DFT results

Task: estimate the HSE12s+SOC result for monoclinic Sr₂Ir [C2/m].
Answer: density of states within about 0.2 eV of the Fermi energy 0.520 states/eV per atom and energy per atom referenced to the Fm-3m structure -85.30 meV atom⁻¹

Q: What does HSE06 give for monoclinic Hg₃Sn₃Se₄Te₂ [C2/m] (cell parameters taken from Pb₃Sn₃Se₄Te₂)?
A: The computed bandgap energy is 0.0 eV.

Task: estimate the PBEsol result for orthorhombic Co₆PdRu [Pmm2].
Answer: cell volume per atom 11 Å3/atom

Task: estimate the MACE-MPA-0 (machine-learned potential) result for orthorhombic Ag₂Cu₇ [Immm].
Answer: cell volume per atom 13 Å3/atom

Q: What does MS-PBEl give for NbRuCoTi [F-43m] (remark: not the ground state)?
A: The cell volume per atom is 15 Å3/atom.

Q: What does EAM (force field) give for Au7Ag2 [P-31m]?
A: The bulk modulus B is 153 GPa.

Q: What does r²SCAN+D3(BJ) give for TiS2 [R-3m] (at 2 GPa)?
A: The cell parameter a is 3.374 Å, the c is 18.05 Å, the volumetric mass density is 3.136 g/cm3, the mean distance to the closest neighbouring atom is 2.403 Å, the distance from titanium to the closest atom in its first coordination shell is 2.403 Å and the d_max from Ti to its first coordination shell is 2.403 Å.
Experimentally, TiS2 (P-3m1) at ambient pressure has a density of 3.24 g/cm³.

Q: What does PBEsol give for Pb4CdS4Se [R3m] (on the lattice of Pb4GeS4Se) (remark: doubtful)?
A: The electron band mass is 0.14 mₑ.

Q: What does AM05 give for cubic TiAg [Pm-3m]?
A: The density of states within about 0.2 eV of the Fermi energy is 1.100 states/eV per atom, the avg. Fermi velocity v_F is 2.721 10⁵ m/s, the near-E_F spin polarization is -2.14 % and the maximum local spin moment is 0.700 μ_B.

Q: What does PBEsol+SOC give for hexagonal CuCoAl [P-62m]?
A: The density of states within about 0.2 eV of the Fermi energy is 0.676 states/eV per atom, the maximum local spin moment is 0.898 μ_B and the magnitude of the largest atomic orbital magnetic moment is 0.046 μ_B.

Task: estimate the r2SCAN result for Mg2AgGaTe3Se [Cc].
Answer: cell volume per atom 30 Å3/atom

Q: What does r2SCAN give for monoclinic Pb₂Zr₃O₈ [C2/m] (+1% (010) biaxial strain)?
A: The computed bandgap energy is 3.6 eV.

Task: estimate the LDA+SOC result for rhombohedral GeSi₇ [R-3m] (+2.4% (0001) biaxial strain).
Answer: density of states within about 0.2 eV of the Fermi energy 0.458 states/eV per atom

Task: estimate the r2SCAN result for monoclinic Hf₄ZrTi₃O₄ [Cm] (-1.6% (010) biaxial strain) (remark: doubtful).
Answer: E(ε) − E(0) 9.489 meV atom⁻¹

Q: What does PET-OMat-S (machine-learned potential) give for cubic Pb₃ZnTe₄ [P-43m]?
A: The E_f is -0.3 eV per atom.

Task: estimate the r²SCAN+rVV10 result for triclinic Bi₂GaSbTe₆ [P1].
Answer: total energy with respect to the Pm configuration with 30% unlike-atom pairs -17.94 meV atom⁻¹

Q: What does LDA give for half-Heusler TiPtGe?
A: The computed direct gap E_g,dir is 1.761 eV.

Q: What does optB88-vdW give for cubic triiron aluminide [Fm-3m]?
A: The magnetization M is 1.5 Bohr magnetons per atom.
In the lab, it shows a saturation moment per atom of 1.3 μB.

Q: What does DD-PBE0 give for tetragonal NaAlSe₂ [I-42d] (-0.8% strain applied along the [110] axis)?
A: The computed bandgap energy is 4.3 eV.

Task: estimate the HSE06 result for monoclinic Pb₃S₂Te [C2/c].
Answer: computed bandgap energy 1.0 eV

Q: What does HSE06+D3(BJ) give for triclinic C₃₁H₂₇NO [P1] (+1.2% (100) biaxial strain)?
A: The computed bandgap energy is 2.7 eV.

Task: estimate the PBEsol result for orthorhombic In₃Ga₂P₃Sb₂ [Imm2].
Answer: E_f -0.1 eV per atom

Task: estimate the HSE06 result for orthorhombic Ti₃Sb [Cmcm].
Answer: cell volume per atom 17 Å3/atom
In experiments on Ti3Sb (Pm-3n), the volume is 17.76 Å³/atom (diffraction).

Task: estimate the PBEsol result for tetragonal FeCo₂PdN [P4/mmm].
Answer: density of states within about 0.2 eV of the Fermi energy 0.929 states/eV per atom, near-E_F spin polarization -60.58 % and maximum local spin moment 2.624 μ_B